DFT results

Crystal, Symmetry, Method, Mean atomic volume [Å^3/atom], observed
LuSc3N4, P4/mmm, PET-OMAD-S (machine-learned potential), 12, -
HfZr2SnO8, P-42m, r2SCAN meta-GGA, 11, -
HgNi, Pm-3m, HSE06 hybrid DFT, 15, HgNi (P4/mmm): volume = 13.98 Å³/atom (diffraction)
Ge5S4Se, R-3m, r²SCAN+rVV10, 20, -